DFT results

Within HSE06@PBE, wurtzite cadmium selenide(101̄0) surface (3.7 Å film) is found to have an electron affinity χ of 3.6 eV. Experiment gives CdSe (P63mc) an electron affinity of 4.95 eV (approximate value).
zinc-blende ZnS [F-43m] was studied in SevenNet-0 (machine-learned potential), where its mean atomic volume equals 20 Å³ per atom. As measured, it has a volume of 19.78 Å³/atom (diffraction).
A sheet of SbAsP2 [P1] (1 layer) was studied in PET-OMat-S (machine-learned potential) (remark: doubtful: it includes the strain energy of another functional's geometry), where its formation energy per atom equals 0.1 eV per atom.
L10 iron platinum(1 1 0) surface (11.4 Å film) was studied in DFT-PBEsol, where its D(E) averaged from about 0.2 eV below to about 0.2 eV above E_F equals 0.824 states/eV per atom and its largest local magnetic moment (spin contribution) equals 3.081 μB.
Within HSE06+D3(BJ), SrCaH₄ [#26] is found to have a calculated energy gap of 4.1 eV.
Within DFT (LDA), a neutral Si vacancy (site 1 of 4) in Sn3Si5 [Amm2] (32-atom cell, Si-rich) (remark: doubtful: it includes the strain energy of another functional's geometry) is found to have a formation enthalpy of 1.7 eV.
Within PET-OMAD-S (machine-learned potential), InAlGaAs₃ [#20] is found to have a mean atomic volume of 25 Å³ per atom.
A neutral V_In center in In₄Sb₃P [#215] (32-atom cell) was studied in DFT-HSE06 (remark: doubtful), where its net spin magnetisation per cell equals 3.002 μB and its largest local magnetic moment (spin contribution) equals 0.228 μB.
Within DFT (LDA), LaIrGe₃ [#107] is found to have a D(E) averaged from about 0.4 eV below to about 0.4 eV above E_F of 0.328 states/eV per atom.
Within optB86b-vdW, orthorhombic platinum monogermanide(0 0 1) surface (15.2 Å film) is found to have a D(E) averaged from about 0.2 eV below to about 0.2 eV above E_F of 0.360 states/eV per atom.
Within DFT-PBE, a Hf_Ta center (site 3 of 3) in Ti₃Ta₃C₄Si₂ [#156] (1 in 12) is found to have a D(E) averaged from about 0.4 eV below to about 0.4 eV above E_F of 0.362 states/eV per atom.
Within DFT-r2SCAN, a S_P center in LaNi₂P₂ [#139] (5.56% S) is found to have a D(E) averaged from about 0.4 eV below to about 0.4 eV above E_F of 0.552 states/eV per atom.
Within EAM (force field), NiCuAl₃ [#156] is found to have a bulk modulus B of 88 GPa.
Within HSE06@PBE, a sheet of α-MgCl2 [R-3m] (3 layers) is found to have a calculated energy gap of 7.2 eV. As measured, bulk MgCl2 (R-3m) has a band gap of 9.2 eV.
Within MS2, a neutral Gaᵢ center in lithium thiogallate [#160] (28-atom cell, from the pure elements) (remark: doubtful: it includes the strain energy of another functional's geometry) is found to have a formation enthalpy of 1.5 eV.
A two-dimensional (2D) nanosheet of boron nitride [#187] (5 layers) was studied in rev-vdW-DF2, where its average nearest-neighbor distance ⟨d_NN⟩ equals 1.449 Å, its vertical distance between the top and bottom atoms equals 13.05 Å and its average spacing between adjacent layers equals 3.263 Å.
zinc germanium nitride(101̄0) surface [#166] (5.1 Å film) was studied in DFT (LDA), where its E_vac − E_F equals 5.5 eV.
Al₂CS [#160] was studied in PET-MAD-S 1.6 (machine-learned potential), where its bulk modulus B equals 97 GPa.
Within MACE-MPA-0 (machine-learned potential), Ni₃AgZn₄ [#65] is found to have a lowest zone-centre optic mode frequency (negative when imaginary) of 73.27 1/cm.
The (110) surface of L10 MnGa [P4/mmm] (7.7 Å film) was studied in DFT-PBEsol, where its D(E) averaged from about 0.2 eV below to about 0.2 eV above E_F equals 0.850 states/eV per atom, its DOS spin polarization near E_F equals -23.01 % and its largest local magnetic moment (spin contribution) equals 3.390 μB.
Ni2AlIn5 [P2/m] was studied in vdW-DF-cx, where its mean atomic volume equals 20 Å³ per atom.
OsRuAl₄(1 0 0) surface [#12] (4.2 Å film) was studied in MS2, where its E_vac − E_F equals 3.4 eV.
rutile SnO2 [P42/mnm] (under +3% of biaxial strain in the (001) plane) was studied in DFT (LDA) (remark: doubtful), where its length of lattice vector c equals 3.110 Å. As measured, unstrained SnO2 (rutile, P42/mnm) has a = 4.737, c = 3.186 Å (low temperature).
GeSi₅ [#12] was studied in DFT-PBEsol, where its calculated energy gap equals 0.5 eV.
Within DFT-r2SCAN, TiVGe2Si2 [C2] is found to have a D(E) averaged from about 0.2 eV below to about 0.2 eV above E_F of 0.336 states/eV per atom.
A sheet of Ge4SSeTe2 [Pm] (2 layers) was studied in DFT-r2SCAN, where its calculated energy gap equals 0.5 eV.
Zn substituting for Ga (site 1 of 3) in Ga3AlO6 [R3] (1 in 12) was studied in r2SCAN+D3(BJ), where its net spin magnetisation per cell equals 1 μB and its largest local magnetic moment (spin contribution) equals 0.134 μB.
Within DFT-PBEsol, Al₂NP(112̄0) surface [#156] (3.5 Å film) (remark: doubtful: it includes the strain energy of another functional's geometry) is found to have a surface energy of 0.5 J/m².
Within DFT (LDA), the (11-20) surface of h-MgO [P63/mmc] (7.0 Å film) is found to have an electron affinity χ of 2.4 eV. Experiment gives MgO (rocksalt, Fm-3m) an electron affinity of 0.85 eV (300 K).
Within DFT-r2SCAN, a Bi_Ti center in Mn₂TiSnO₆ [#146] (1 in 4) (remark: doubtful: it includes the strain energy of another functional's geometry) is found to have a ΔE_sub of 7.3 eV.
Within SevenNet-l3i5 (machine-learned potential), In₄S₅Se(1 0 0) surface [#5] (9.7 Å film) is found to have a surface energy of 0.2 J/m².
InGa₃P₄(0 1 0) surface [#8] (5.9 Å film) was studied in MACE-MPA-0 (machine-learned potential), where its surface energy equals 0.7 J/m².